First-principles data

AlGaSrS₄ in No. 125 was studied in r2SCAN, where its maximum phonon wavenumber equals 511 cm-1, its highest zone-centre LO frequency equals 511 cm-1, its average phonon wavenumber equals 230 cm-1, its Debye temperature from the first moment of the phonon density of states equals 442 K, its largest phonon band gap equals 46 cm-1 and its vibrational energy at 0 K equals 42.9 meV per atom. Within r2SCAN, PdSe in P42/m (remark: may be too low, without LO-TO splitting) is found to have a maximum phonon wavenumber of 260 cm-1. Within r2SCAN, KNaSi2O5 in P21/c is found to have a maximum phonon wavenumber of 1163 cm-1, a highest zone-centre LO frequency of 1163 cm-1, an average phonon wavenumber of 445 cm-1, a Debye temperature from the first moment of the phonon density of states of 853 K, a largest phonon band gap of 137 cm-1 and a vibrational energy at 0 K of 82.7 meV per atom. Within r2SCAN+U, ZnFeTi(PO4)3 in R3c is found to have a maximum phonon wavenumber of 1259 cm-1, a highest zone-centre LO frequency of 1259 cm-1, an average phonon wavenumber of 487 cm-1, a Debye temperature from the first moment of the phonon density of states of 935 K, a largest phonon band gap of 226 cm-1 and a vibrational energy at 0 K of 90.7 meV per atom. KTe₃O₆F in No. 148 was studied in r2SCAN, where its maximum phonon wavenumber equals 758 cm-1, its highest zone-centre LO frequency equals 752 cm-1, its average phonon wavenumber equals 298 cm-1, its Debye temperature from the first moment of the phonon density of states equals 571 K, its largest phonon band gap equals 104 cm-1 and its vibrational energy at 0 K equals 55.4 meV per atom. Within r2SCAN, orthorhombic RuZrP is found to have a maximum phonon wavenumber of 396 cm-1, an average phonon wavenumber of 218 cm-1, a Debye temperature from the first moment of the phonon density of states of 417 K, a largest phonon band gap of 67 cm-1, a vibrational energy at 0 K of 40.5 meV per atom and a specific heat at constant volume at 298 K of 0.302 J g⁻¹ K⁻¹. As measured, it has a Debye temperature of 454 K (calorimetric, low-temperature specific heat). Fe3(PO4)2·8H2O in C2/m was studied in r2SCAN+U+rVV10, where its maximum phonon wavenumber equals 3592 cm-1, its highest zone-centre LO frequency equals 3592 cm-1, its average phonon wavenumber equals 982 cm-1, its Debye temperature from the first moment of the phonon density of states equals 1883 K, its largest phonon band gap equals 1554 cm-1 and its vibrational energy at 0 K equals 182.5 meV per atom. VPbCsO₄ in No. 11 was studied in r2SCAN, where its maximum phonon wavenumber equals 910 cm-1 and its highest zone-centre LO frequency equals 910 cm-1.